First-principles data

We ran DFT (PBE) on monoclinic Si₅GeP₈ (space group Pm, no. 6) (biaxially strained by -3% in the (010) plane) and found that its average volume per atom is 19.7 A^3/atom.
When 1T-TaS2 (space group P-3m1) is calculated with optB88-vdW, the mean density of states in a window of roughly ±0.2 eV centred on EF is 0.481 states/eV per atom and the mean Fermi velocity ⟨vF⟩ is 5.424 10⁵ m/s.
We ran DFT (r2SCAN) on trigonal Co₅Pt₂Cu (space group P3m1, no. 156) and found that its magnetic moment per atom is 1.20 Bohr magnetons per atom.
We ran DFT (PBE) on monoclinic Ir₃AgCu₄Al₈ (space group Cm, no. 8) (+1% biaxial (100) strain at constant perpendicular cell length) and found that its average nearest-neighbor distance is 2.518 Å, its shortest bond length from Al to its first coordination sphere is 2.454 Å and its longest Al–X distance (X = first-shell neighbor) is 3.168 Å.
We ran DFT (PBEsol) on rhombohedral Zn₂GaAl₃O₈ (space group R-3m, no. 166) (remark: doubtful) and found that its reciprocal of the direction-averaged inverse hole effective mass is 0.822 mₑ.
We ran PET-OMAD-S (machine-learned potential) on rhombohedral ZnAlPS (space group R3m, no. 160) and found that its C44 is 35.74 GPa.
When Pb2BiNbO6 (space group P4/mmm) is calculated with DFT-LDA, the electronic density of states at the Fermi level N(EF) is 0.217 states/eV per atom.
We ran hybrid DFT (HSE06) on BeLa2As2Te (space group P-6m2) and found that its calculated minimum direct energy gap is 2.184 eV.
When Rb4Br3Cl (space group Im-3m) is calculated with DFT-LDA, the electron band mass is 0.31 mₑ.
We ran DFT (r2SCAN) on Sr3ZrRuO7 (space group I4mm) (at 4 GPa) and found that its relative volume change is -2.704 %.
When trigonal AlB₃N₃As (space group P3m1, no. 156) (under an applied pressure of 1 GPa) is calculated with r²SCAN+D3(BJ), the calculated Eg is 0.00 eV.
We ran DFT (r2SCAN) on cubic LiF (space group Fm-3m, no. 225) and found that its average volume per atom is 8.2 A^3/atom. Experiment gives LiF (Fm-3m) a volume of 8.17 Å³/atom (diffraction).
When hexagonal NbPF (space group P-6m2, no. 187) is calculated with DFT (r2SCAN) (remark: doubtful: it includes the strain energy of another functional's geometry), the E_f is -1.11 eV atom⁻¹.
We ran revPBE on rhombohedral InAu₂BiSb₂ (space group R3m, no. 160) and found that its mean density of states in a window of roughly ±0.2 eV centred on EF is 0.448 states/eV per atom.
When hexagonal LuGaO₃ (space group P6₃/mmc, no. 194) (-1.2% axial strain in the [1-100] direction) is calculated with DFT (PBE), the calculated minimum direct energy gap is 2.772 eV.
When Sn3CuO4 (space group P4mm) is calculated with DFT (PBEsol), the mean density of states in a window of roughly ±0.2 eV centred on EF is 0.214 states/eV per atom.